Mo4CoNb (space group Cmm2), (001) in-plane biaxial strain of +0.8% by DFT (r2SCAN) -> average volume per atom 15.2 Å3/atom
Al4ZnCa (space group F-43m) by PET-OMAD-S (machine-learned potential) (remark: without LO-TO splitting) -> highest Γ-point phonon frequency 406 cm-1
Al2GaAs2Sb (space group Pm) by DFT-PBEsol -> electron effective mass m* 0.20 m_0
Al3CuCa2 (space group R-3m) by r2SCAN+SOC -> DOS within ~0.2 eV of E_F 0.451 states/eV per atom
HgAgPO4 (space group Pc) by DFT (r2SCAN) -> heat of formation -1.35 eV/atom
Cr2O (space group P-3m1), in the V2O lattice by r2SCAN+SOC -> net magnetization 1.45 μB per atom
cubic perovskite cesium cadmium chloride, (001) in-plane biaxial strain of +1.5% by BLYP -> average volume per atom 32.7 Å3/atom; vs measured: unstrained CsCdCl3 (Pm-3m): volume = 28.12 Å³/atom (diffraction)
Ag2CdSc (space group P4mm) by hybrid DFT (HSE06) -> heat of formation -0.18 eV/atom
ZrMoN (space group Pmn21) by DFT (LDA) (remark: doubtful: it includes the strain energy of another functional's geometry) -> heat of formation -1.07 eV/atom
Zn4S3Se (space group P-4m2), under 16 GPa pressure by DFT-PBEsol -> frequency of the lowest Γ-point optical mode (negative values denote imaginary frequencies) 41.31 cm-1, mean high-frequency relative permittivity 6.425, directionally averaged long-wavelength refractive index 2.535, birefringence Δn (n_e − n_o) -0.004
AgK2Sb (space group Cmcm), -1.5% [100] uniaxial strain by DFT (r2SCAN) (remark: without LO-TO splitting) -> highest Γ-point phonon frequency 191 cm-1
InAl5P3Bi3 (space group P3m1) by DFT-PBEsol -> heat of formation -0.07 eV/atom
Ga4Zn2InMgBa2 (space group C222) by HISS -> average volume per atom 23.8 Å3/atom
NiRhTa (space group P63/mmc) by hybrid DFT (HSE06) (remark: doubtful) -> DOS within ~0.2 eV of E_F 0.205 states/eV per atom
CuGdO2 (space group P63/mmc), (0001) in-plane biaxial strain of -3% by DFT-PBEsol -> a 3.482 Å, lattice parameter c 11.49 Å, crystallographic density D_x 6.957 g/cm³, mean distance to the closest neighbouring atom 1.918 Å, minimum first-shell distance around O 1.798 Å, longest center-to-vertex distance in the O coordination polyhedron 1.798 Å
V2N (space group Pnnm) by DFT-PBEsol -> DOS within ~0.2 eV of E_F 0.610 states/eV per atom, G_Hill 163.9 GPa, modulus of elasticity (Hill average) 411.3 GPa, VRH Poisson's ratio 0.255, longitudinal wave velocity of the polycrystalline aggregate 8.876 km/s, v_t (polycrystal) 5.090 km/s
Mo3V5 (space group P4/mmm) by DFT-PBEsol -> average volume per atom 13.7 Å3/atom
SnInPt2 (space group P4/mmm) by DFT-PBEsol -> calculated E_g 0.00 eV
KBrCl2 (space group P63/mmc) by PET-MAD-S 1.6 (machine-learned potential) -> average volume per atom 40.1 Å3/atom
InZrSc2 (space group Pmmm) by DFT-PBEsol -> calculated E_g 0.00 eV
IrRuSrSe6 (space group P312) by PET-OMat-S (machine-learned potential) (remark: without LO-TO splitting) -> highest Γ-point phonon frequency 207 cm-1
PbIrZrLi (space group F-43m) by DFT (r2SCAN) (remark: doubtful: two programs disagree under PBEsol) -> electron effective mass m* 0.84 m_0
gallium niobate (space group I-4) by DFT-PBEsol -> crystallographic density D_x 2.514 g/cm³, mean distance to the closest neighbouring atom 1.822 Å, a 5.959 Å, lattice parameter c 8.430 Å, mean bond length between the Nb site and its 4 nearest neighbours 1.832 Å
LaRu2P2 (space group Fmmm) by r2SCAN-L -> DOS within ~0.4 eV of E_F 0.516 states/eV per atom
CdPSeS2 (space group C2/m) by HSE06+D3 -> a 6.395 Å, lattice constant b 10.85 Å, lattice parameter c 7.201 Å, crystallographic density D_x 3.976 g/cm³, mean distance to the closest neighbouring atom 2.193 Å, cell angle beta (conventional cell) 106.7 degrees
InPSSe3 (space group P1) by HSE06+BSE -> RI at 589 nm (incl. excitons) 2.873
indium sulfide (space group R-3m) by RPA@r2SCAN -> heat of formation -0.79 eV/atom; vs measured: In2S3 (SOL-A): formation enthalpy = -85 kcal/mol (298 K)
Nb4C2PS (space group P-6m2) by DFT (LDA) -> DOS within ~0.2 eV of E_F 0.413 states/eV per atom
GaAlBAs3 (space group C2221) by SCAN -> average volume per atom 19.3 Å3/atom
InCuAg (space group I4mm), (100) in-plane biaxial strain of -1.5% by DFT (r2SCAN) -> average volume per atom 16.8 Å3/atom
TaGeAs (space group P3212) by DFT-PBEsol -> calculated E_g 0.00 eV
Cu2BaS2 (space group I41/amd), (001) in-plane biaxial strain of -2% by HSE03 -> calculated E_g^dir 2.490 eV; vs measured: unstrained Cu2BaS2 (α, Pnma): band gap = 2.3 eV